First-principles data

We ran DFT (r2SCAN) on tetragonal Sr<sub>3</sub>CaAg<sub>4</sub> [P4/mmm] and found that its density of states within about 0.4 eV of the Fermi level is 0.679 states/eV per atom.
When neutral O in an interstitial position in orthorhombic Ga<sub>3</sub>Al<sub>2</sub>B<sub>3</sub>P<sub>8</sub> [P222] (32-atom simulation cell, with respect to the elemental phases) is calculated with r2SCAN+D3(BJ), the defect formation energy is -2.04 eV.
We ran rSCAN on hexagonal Hf<sub>6</sub>GaSb<sub>2</sub> [P-62m] and found that its density of states within about 0.4 eV of the Fermi level is 0.354 states/eV per atom.
We ran hybrid DFT (HSE06) on monoclinic Y<sub>3</sub>Au<sub>4</sub>Ga<sub>2</sub> [C2/m] and found that its density of states within about 0.2 eV of the Fermi level is 0.403 states/eV per atom.
We ran DFT-LDA on a (10-10) film of Rb<sub>2</sub>O (rubidium monoxide) (thickness ≈ 14 Å, Cs substituted for the outermost Rb) and found that its ionization energy is 2.03 eV.
When Co at the Pt position in tetragonal PtAl<sub>5</sub> [I4/mcm] (1-in-4 replacement) is calculated with DFT-LDA (remark: doubtful), the density of states within about 0.4 eV of the Fermi level is 0.283 states/eV per atom.
We ran DFT (r2SCAN) on Bi at the Te position in orthorhombic Cu<sub>2</sub>CdGeSe<sub>2</sub>Te<sub>2</sub> [Fmm2] (1-in-8 replacement) and found that its density of states within about 0.4 eV of the Fermi level is 0.182 states/eV per atom.
We ran DFT-LDA on triclinic Au<sub>5</sub>Ag<sub>4</sub>Zn<sub>4</sub> [P-1] (remark: doubtful) and found that its density of states within about 0.4 eV of the Fermi level is 0.304 states/eV per atom.
When a (1 0 0)-oriented tetragonal BaCaPb surface [P4/nmm] (10.5 Å thick film) is calculated with r2SCAN+rVV10, the theoretical smallest direct gap is 0.373 eV.
When Co5Pt4 [I4/mmm] is calculated with MEAM (force field), the volume is 13.3 Å³/atom.
When SnGe7Se8 [Cm] is calculated with PBE0, the theoretical band gap is 2.14 eV.
When tetragonal Ag<sub>8</sub>As [I4/mmm] is calculated with hybrid DFT (HSE06), the theoretical band gap is 0.00 eV.
We ran WC on tetragonal AgIn<sub>3</sub>P<sub>2</sub>Te<sub>2</sub> [P-4m2] and found that its theoretical gap between filled and empty levels is 0.000 eV.
We ran SevenNet-l3i5 (machine-learned potential) on hexagonal Lu<sub>3</sub>Ni<sub>2</sub>PdPb<sub>3</sub> [P-62m] and found that its volume is 21.1 Å³/atom.
When tetragonal Ir<sub>3</sub>Fe<sub>4</sub> [I4/mmm] is calculated with DFT (PBEsol), the density of states within about 0.4 eV of the Fermi level is 1.111 states/eV per atom, the spin polarisation near the Fermi level is -6.22 % and the largest spin moment on one atom is 2.448 μB.
We ran PET-OMAD-S (machine-learned potential) on In3Bi3SeS7 [Cm] and found that its bulk modulus is 51 GPa.
We ran PET-OMat-S (machine-learned potential) on Mo at the Fe position in tetragonal CaFeNiSi<sub>2</sub> [I-4m2] (1-in-5 replacement) and found that its substitution energy is 0.76 eV.
We ran MACE-MPA-0 (machine-learned potential) on neutral Cu in an interstitial position in rhombohedral ZnIrF<sub>6</sub> [R-3] (32-atom simulation cell, with respect to the elemental phases) and found that its defect formation energy is 0.34 eV.
When Co at the Pd position in B19 TiPd (25% Co substitution) is calculated with DFT (PBEsol), the density of states within about 0.4 eV of the Fermi level is 1.132 states/eV per atom.
We ran hybrid DFT (HSE06) on a neutral Pd vacancy (site 4 of 4) in HfPd9Bi2 [P4/mmm] (24-atom cell) and found that its density of states within about 0.4 eV of the Fermi level is 0.397 states/eV per atom.
We ran DFT (PBEsol) on a neutral missing Cu atom in hexagonal Au<sub>5</sub>Cu [P-62m] (36-atom host supercell, Cu-rich regime) and found that its defect formation energy is 0.68 eV.
When orthorhombic Sr<sub>2</sub>Ta<sub>2</sub>O<sub>7</sub> (strontium pyrotantalate) [Cmcm] is calculated with DFT (r2SCAN), the volume is 14.1 Å³/atom. In experiments on Sr2Ta2O7 (Cmc21), the volume is 13.84 Å³/atom (diffraction).
When Cu at the Ni position in trigonal HfNi<sub>2</sub>As<sub>2</sub> [P-3m1] (1-in-12 replacement) is calculated with DFT (r2SCAN), the lattice constant a is 3.944 Å, the lattice constant c is 5.901 Å, the mean distance from the doped site to its 4 nearest neighbours is 2.364 Å and the change in volume per atom is 0.509 %.
When Ti substituting for Bi in Bi4Si3O12 [I-43d] (1 in 8) is calculated with PBEsol+SOC, the net spin moment of the cell is 0.991 μB, the largest spin moment on one atom is 0.796 μB and the largest orbital moment on one atom, in size is 0.001 μB.